1. SSeZn$_2$ in P3m1, trigonal, biaxial ε$_∥$ = +1.5%, (0001) plane: LDA cell volume per atom 20.6 Å3/atom
2. As$_2$CrP$_4$V$_7$ in Cmcm, orthorhombic: PBE cell volume per atom 13.7 Å3/atom
3. Al$_4$As$_3$P in Amm2, orthorhombic: MACE-MPA-0 (machine-learned potential) cell volume per atom 22.7 Å3/atom
4. C14 Laves phase Fe$_2$Nb in P6$_3$/mmc, hexagonal, biaxial ε$_∥$ = -3%, (0001) plane: PBEsol (remark: doubtful) cell volume per atom 12.0 Å3/atom
5. WMoSe4 in P-6m2: optB88-vdW cell volume per atom 21.7 Å3/atom
6. lithium chromium niobium oxide LiCrNbO$_4$ in P4$_3$22, tetragonal: PET-OMat-S (machine-learned potential) cell volume per atom 12.0 Å3/atom
7. CdHgSTe in Pmm2, orthorhombic, biaxial ε$_∥$ = +1%, (001) plane: Stillinger-Weber (force field) cell volume per atom 29.3 Å3/atom
8. cadmium manganese selenide CdMn$_3$Se$_4$ in P-3m1, trigonal, at 1.5 GPa: PBE cell volume per atom 20.1 Å3/atom
9. scandium aluminum zirconium oxide ScAlZrO$_5$ in Amm2, orthorhombic, at 6 GPa: MS2 cell volume per atom 12.0 Å3/atom
10. Cs2KScI6 in Fm-3m: PET-OMat-S (machine-learned potential) cell volume per atom 49.7 Å3/atom
11. fluorite-type cobalt disilicide in Fm-3m, cubic: optB88-vdW cell volume per atom 12.9 Å3/atom [expt.: volume = 12.87 Å³/atom (diffraction)]
12. europium(II) hydride in P4$_2$/mnm, tetragonal: MACE-MPA-0 (machine-learned potential) cell volume per atom 17.3 Å3/atom [expt.: EuH2 (Pnma): volume = 14.20 Å³/atom (diffraction)]
13. Ag$_2$Ni$_3$Sn$_2$ intermetallic in Cm, monoclinic, biaxial ε$_∥$ = -4.5%, (010) plane: MACE-MPA-0 (machine-learned potential) cell volume per atom 16.6 Å3/atom
14. thallium telluride Tl$_5$Te$_3$ in I4/mcm, tetragonal: PET-OMat-S (machine-learned potential) cell volume per atom 33.6 Å3/atom [expt.: volume = 31.37 Å³/atom (diffraction)]
15. K4CdP2 in R-3m, -0.8% uniaxial strain along [11-20]: SevenNet-l3i5 (machine-learned potential) cell volume per atom 36.5 Å3/atom
16. Ba2Cd2BiAsF2 in P4mm, -1% biaxial strain in the (001) plane: PET-MAD-S 1.6+D3(BJ) (machine-learned potential) cell volume per atom 24.5 Å3/atom
17. BrNTa in Cmmm, orthorhombic, at 16 GPa: PBE cell volume per atom 15.9 Å3/atom
18. Zr3NbMo2N6 in Cm, +1% biaxial strain in the (010) plane: PET-MAD-S 1.6 (machine-learned potential) cell volume per atom 11.6 Å3/atom
19. Hg$_5$Se$_2$Te$_3$ in R3m, rhombohedral, biaxial ε$_∥$ = +3%, (001) plane: Stillinger-Weber (force field) cell volume per atom 32.4 Å3/atom
20. Ba$_2$F$_6$OTi in Cc, monoclinic, uniaxial [010] strain of +3%: PET-OMat-S (machine-learned potential) cell volume per atom 16.3 Å3/atom [expt.: unstrained Ba2F6OTi (Cc): volume = 15.49 Å³/atom (diffraction)]
21. ClMn$_2$P in P3m1, trigonal, ISPIN = 1: PBEsol cell volume per atom 12.8 Å3/atom
22. magnesium zinc oxide Mg$_2$Zn$_3$O$_5$ in Cm, monoclinic, uniaxial [100] strain of +0.5%: rigid-ion Morse (force field) cell volume per atom 11.9 Å3/atom
23. Fe$_5$Co$_2$Pd$_2$Ni intermetallic in Amm2, orthorhombic: PBEsol cell volume per atom 11.9 Å3/atom
24. lanthanum iron silicide LaFeSi in P4/nmm, tetragonal: PBEsol cell volume per atom 19.2 Å3/atom
25. AgBSi in P6$_3$/mmc, hexagonal: optB86b-vdW cell volume per atom 14.1 Å3/atom
26. Al$_2$PSb in R3m, rhombohedral, biaxial ε$_∥$ = -0.8%, (11-20) plane: PET-OMAD-S (machine-learned potential) cell volume per atom 24.2 Å3/atom
27. titanium mercury nitride Ti$_2$HgN$_2$ in P4mm, tetragonal: PET-OMAD-S (machine-learned potential) cell volume per atom 15.9 Å3/atom
28. HfZrCN in P1: PBE cell volume per atom 12.4 Å3/atom
29. SrHfMn$_2$Ga$_{10}$ intermetallic in Pmmm, orthorhombic: PBE cell volume per atom 18.0 Å3/atom
30. Cd3Se2Te in P3m1, P3m1 order with 33% unlike pairs: r²SCAN cell volume per atom 31.0 Å3/atom
31. SrHfO3 in Pnma, +3.6% biaxial strain in the (001) plane: PET-OMat-S (machine-learned potential) cell volume per atom 14.5 Å3/atom
32. Y$_4$AgHg$_2$Cd intermetallic in R-3m, rhombohedral: r²SCAN cell volume per atom 25.1 Å3/atom